When a two-dimensional crystal of Hf2ZrSe6 [P-31m] (1 layer) is calculated with DFT (LDA), the electron affinity is 5.3 eV.
When a (0 1 0)-oriented surface of Al3InP2Sb2 [Cm] (8.4 Å film) is calculated with DFT (PBE), the electron affinity is 4.1 eV.
We ran SCAN on a (11-20) film of LaLuO3 (about 8 Å thick (on the ordered crystal's own axes)) and found that its electron affinity is 1.1 eV.
When a two-dimensional crystal of PdSeO3 [P21/m] (1 layer) is calculated with HSE06@PBE, the electron affinity is 3.8 eV.
When a (1 0 0)-oriented surface of Ga3P2As [I-4m2] (5.8 Å film) is calculated with SCAN, the electron affinity is 5.0 eV.
When a (11-20)-oriented surface of Si2GeSn [R3m] (4.1 Å film, hydrogen-capped) is calculated with PBE+D3, the electron affinity is 2.9 eV.
We ran HSE06@PBE on a (11-20)-oriented surface of LaYO3 [P3m1] (5.7 Å film) and found that its electron affinity is 1.1 eV.
We ran PBEsol+D3 on the (11-20) surface of CuPt-ordered In2AsSb [R3m] (8.9 Å film) and found that its electron affinity is 3.8 eV.
Experiment gives HfO2 (phase not stated) an electron affinity of 2.7 eV. We ran DFT (PBE) on a (0 1 0)-oriented surface of ferroelectric orthorhombic HfO2 (10.0 Å film) and found that its electron affinity is 3.4 eV.
When the (100) surface of CsRbO2 [Imm2] (4.2 Å film) is calculated with HSE06@PBE, the electron affinity is 0.8 eV.
We ran DFT (PBE) on a (0 1 0)-oriented surface of GaAl2P2As [Imm2] (17.8 Å film) and found that its electron affinity is 4.3 eV.
We ran PBE+D3(BJ) on a two-dimensional crystal of HfPtS4 [P2/m] (3 layers) (remark: doubtful: the cells may differ in a second way, such as a distortion that only some of them made, so their differences needn't come from the stated change) and found that its electron affinity is 5.2 eV.
We ran HSE06@PBE on the (100) surface of Ga5P2As3 [Imm2] (3.9 Å film) and found that its electron affinity is 3.4 eV.
When a (1 1 0)-oriented surface of PdPtS2 [Pmm2] (9.0 Å film) is calculated with DFT (PBE), the electron affinity is 5.2 eV.
When a (1 1 0)-oriented surface of CaCl2 [Fm-3m] (11.7 Å film) is calculated with r2SCAN+D3(BJ), the electron affinity is 1.5 eV.
Measurements on GeS (Pnma) find an electron affinity of 4.11 eV (photoemission ionisation energy minus band gap). We ran DFT (LDA) on a two-dimensional crystal of orthorhombic GeS (2 layers) and found that its electron affinity is 3.7 eV.
We ran DFT (PBEsol) on a (11-20)-oriented surface of CaCd2As2 [P-3m1] (4.4 Å film) and found that its electron affinity is 3.6 eV.
When the (11-20) surface of In2GaAl2As5 [R3m] (6.2 Å film) is calculated with PBEsol+D3(BJ), the electron affinity is 4.7 eV.
We ran revPBE on a (0 1 0)-oriented surface of CdZn2O3 [Imm2] (20.4 Å film) and found that its electron affinity is 5.3 eV.
We ran HSE06@PBE on a (0 0 1)-oriented surface of Al2Si2O7 [C2/c] (8.8 Å film) and found that its electron affinity is 1.7 eV.
Experiment gives SnS (Pnma) an electron affinity of 3.65 eV (single crystal, 300 K, XPS and IPES). When a (0 1 0)-oriented surface of SnS [Pnma] (8.0 Å film) is calculated with DFT (LDA), the electron affinity is 4.2 eV.
When a (11-20)-oriented surface of AlBN2 [P3m1] (5.7 Å film) is calculated with vdW-DF-cx, the electron affinity is 3.0 eV.
When a two-dimensional crystal of SnGeRhVTe6 is calculated with DFT (r2SCAN) (remark: doubtful), the electron affinity is 4.7 eV.
When a two-dimensional crystal of Mo3S4Se2 [Cm] (2 layers) is calculated with r2SCAN+D3(BJ)-ATM (remark: doubtful), the electron affinity is 4.9 eV.